[DFT-PBEsol] scheelite-type calcium molybdate in I41/a, +1% strain applied along the [001] axis (remark: without LO-TO splitting): highest-frequency Γ mode without LO–TO splitting = 878 cm⁻¹; vs expt.: unstrained CaMoO4 (I41/a): highest zone-centre phonon = 877 cm⁻¹ (Raman spectroscopy)
[r2SCAN+D3(BJ)] K2HfTeO6 in Fm-3m (remark: without LO-TO splitting): highest-frequency Γ mode without LO–TO splitting = 861 cm⁻¹
[MACE-MPA-0 (machine-learned potential)] Na2TlInBr4 in P2/m, -3% strain applied along the [100] axis (remark: without LO-TO splitting): highest-frequency Γ mode without LO–TO splitting = 145 cm⁻¹
[DFT-r2SCAN] TiBiTe2 in P-6m2 (remark: without LO-TO splitting): highest-frequency Γ mode without LO–TO splitting = 295 cm⁻¹
[PBEsol+D3] boron monoselenide in R-3m (remark: without LO-TO splitting): highest-frequency Γ mode without LO–TO splitting = 1036 cm⁻¹
[DFT-r2SCAN] PdCuAsO in P4/nmm (remark: without LO-TO splitting): highest-frequency Γ mode without LO–TO splitting = 520 cm⁻¹
[DFT-r2SCAN] Mo2GaC MAX phase, +2% [1-100] uniaxial strain, lateral dimensions fixed (remark: without LO-TO splitting): highest-frequency Γ mode without LO–TO splitting = 594 cm⁻¹
[DFT (LDA)] C40 chromium disilicide in P6222 (remark: without LO-TO splitting): highest-frequency Γ mode without LO–TO splitting = 486 cm⁻¹; vs expt.: highest zone-centre phonon = 456 cm⁻¹ (the highest Raman-active mode, at 295 K, by Raman spectroscopy, on a single crystal)